Within r2SCAN+rVV10, Hf3PSe3 (I4_132) is found to have a bulk modulus of 87 GPa.
Zr2TcCo (Fm-3m) was studied in r²SCAN, where its bulk modulus equals 158 GPa.
Within r2SCANh, Bi14WO24 (P1) is found to have an electronic permittivity of 4.81, a lowest optical vibration at Γ of 24 cm⁻¹ and a highest vibration at Γ, with the longitudinal shift of 953 cm⁻¹.
YVO4 (I41/amd) was studied in r²SCAN, where its lattice thermal conductivity along a at 300 K by the Boltzmann equation in r2SCAN equals 8.04 W/(m K), its lattice thermal conductivity along b at 300 K by the Boltzmann equation in r2SCAN equals 8.04 W/(m K), its lattice thermal conductivity along c at 300 K by the Boltzmann equation in r2SCAN equals 11.30 W/(m K), its free path beyond which half of the heat is carried at 300 K by the Boltzmann equation in r2SCAN equals 24.1 nm, its mean lattice thermal conductivity with one isotope of each element at 300 K by the Boltzmann equation in r2SCAN equals 9.14 W/(m K) and its share of the heat-carrying phonons' scattering that is by four-phonon collisions at 300 K by the Boltzmann equation in r2SCAN equals 9.0 %. In the lab, it shows a thermal conductivity of 8.9 W/(m K) (in the basal plane, 295 K, quasi-one-dimensional flash method) and a thermal conductivity of 9.5 W/(m K) (single crystal, along c, undoped, approximate literature average).
Within Boltzmann equation in r2SCAN+U, Cu3V2O8 (P21/c) (remark: without scattering by spins) is found to have a ratio of the best direction's lattice thermal conductivity to the worst's at 300 K by the Boltzmann equation in r2SCAN+U of 2.98, a lattice thermal conductivity in its worst direction at 300 K by the Boltzmann equation in r2SCAN+U of 2.49 W/(m K) and a mean lattice thermal conductivity in r2SCAN+U at 300 K of 5.71 W/(m K).
Within Boltzmann equation in r2SCAN, Ga2Si2O7 (P21/c) is found to have a share of the lattice thermal conductivity that is tunnelling between modes at 600 K by the Boltzmann equation in r2SCAN of 12.77 %, a ratio of the best direction's lattice thermal conductivity to the worst's at 600 K by the Boltzmann equation in r2SCAN of 1.30, a lattice thermal conductivity in its worst direction at 600 K by the Boltzmann equation in r2SCAN of 4.29 W/(m K), a mean width of the phonons, as a share of their frequency, at 600 K by the Boltzmann equation in r2SCAN of 3.30 % and a mean lattice thermal conductivity in r2SCAN at 600 K of 5.01 W/(m K).
Within r2SCAN+U, Cu3CdO4 (Pm-3n) is found to have a shear modulus of 52 GPa and a Young's modulus of 143 GPa.
Bi2OSe2 (P4/nmm) was studied in rev-vdW-DF2, where its formation energy equals -0.69 eV per atom.
Within rev-vdW-DF2, alpha-cesium hydrogen fluoride (I4/mcm) is found to have a magnetic moment of 0.00 μB per atom.
The (100) surface of spinel ZnIn2O4 (Fd-3m) was studied in r²SCAN, where its ionization energy equals 6.06 eV.
Within r²SCAN, the (001) face of lithium ditungstate (P-1) is found to have an ionization energy of 8.54 eV.
Within r2SCANh, Sr3Sc4O9 (R3) is found to have a theoretical band gap of 4.89 eV.